Calculated properties

Crystal  Space group  System  Functional  Remark  Formation energy [eV per atom]  measured
monoclinic WNbS2Se2  Cm  -  LDA  doubtful: it includes the strain energy of another functional's geometry  -1.0  -
hexagonal BaNa4Cs  P-6m2  -  PET-MAD-S 1.6 (machine-learned potential)  -  0.0  -
MnP-type platinum silicide  -  -  PET-OMat-S (machine-learned potential)  -  -0.7  formation enthalpy = -120 kJ/mol, or -0.62 eV/atom (298.15 K)
tetragonal Al2RuNbTi  I4mm  -  r2SCAN  -  -0.5  -
tetragonal GaAlCo6Fe4  I4/mmm  -  PET-OMat-S (machine-learned potential)  -  -0.2  -
rhombohedral ZrTiPTe2  R3m  -  PBE+D3(BJ)  -  -1.1  -
tetragonal ordered Hf0.5Ti0.5C  P4/mmm  -  PET-MAD-S 1.6 (machine-learned potential)  -  -1.0  -
YCI  C2/m  -  r2SCAN+D3(BJ)  -  -1.2  -
rhombohedral Mo2WZr3N6  R3  -  MACE-MPA-0 (machine-learned potential)  -  -0.8  -
rhombohedral Al2GaInO6  R32  -  AM05  doubtful: it includes the strain energy of another functional's geometry  -2.2  -
trigonal Fe4Li4S4Te3Se  P3m1  -  SevenNet-0 (machine-learned potential)  -  -0.5  -
monoclinic ordered SnS0.5Se0.5  P2_1/m  sheet, 1-layer  PBE+rVV10L  -  -0.4  -
Cu2CdSnO4  C2/m  -  optB88-vdW  doubtful: it includes the strain energy of another functional's geometry  -1.2  -
B1 scandium monoselenide  -  -  PBE  -  -1.6  -
orthorhombic NbTi2ZrHfN5  Imm2  -  r2SCAN  -  -1.8  -
Ga4AlP5  Imm2  -  r2SCAN+D3(BJ)  -  -0.6  -
triclinic Hg3Cd5SSeTe6  P1  -  MACE-MPA-0+D3(BJ) (machine-learned potential)  -  -0.3  -
orthorhombic CdRb2I3Cl  Immm  -  PBEsol  -  -1.4  -
orthorhombic ordered In0.6Al0.4As  Imm2  -  PBEsol  -  -0.3  -
NaNbSeS  P-6m2  -  PBE  doubtful: it includes the strain energy of another functional's geometry  -1.1  -
AlRe3  Fm-3m  -  PBEsol  -  0.0  -
tetragonal magnesia  P4_2/mnm  -  PBE  -  -2.6  MgO (Fm-3m): formation enthalpy = -601.6 kJ/mol
CuPt-ordered GaAlAs2  R3m  -  MS2  doubtful: it includes the strain energy of another functional's geometry  -0.5  -
tetragonal Al3NiRu  I4mm  -  r2SCAN  -  -0.7  -